DFT results

CdO6Zn5 in No. 156 by GGA-PBEsol -> elastic constant C33 216.0 GPa, elastic constant C44 26.62 GPa, Poisson's ratio (Hill average) 0.384, longitudinal speed of sound in a polycrystal 5.488 km/s, transverse speed of sound in a polycrystal 2.378 km/s, elastic Debye temperature 345.4 K
hcp Pb in P63/mmc by GGA-PBEsol -> elastic constant C33 60.95 GPa, elastic constant C44 7.40 GPa, Drude plasma energy (mean over directions) 8.888 eV, Drude plasma energy (in the basal plane) 8.711 eV, Drude plasma energy (along c) 9.232 eV, resistivity times mean free path, ρλ (mean over directions) 8.402 10⁻¹⁶ Ω m²; vs experiment: Pb (Fm-3m): plasma energy 7.36 eV (from a Drude fit to permittivity), plasma energy 7.36 eV (Drude fit by eye to infrared optical constants)
BiNa2NbO6 in No. 146 by GGA-PBEsol -> elastic constant C33 181.5 GPa, elastic constant C44 66.51 GPa, Poisson's ratio (Hill average) 0.274, longitudinal speed of sound in a polycrystal 6.037 km/s, transverse speed of sound in a polycrystal 3.367 km/s, elastic Debye temperature 481.1 K
Ga3In2N5 in No. 160 by GGA-PBEsol -> elastic constant C33 336.9 GPa, elastic constant C44 59.27 GPa, Poisson's ratio (Hill average) 0.301, Vickers hardness (empirical estimate) 11.10 GPa, longitudinal speed of sound in a polycrystal 6.293 km/s, transverse speed of sound in a polycrystal 3.360 km/s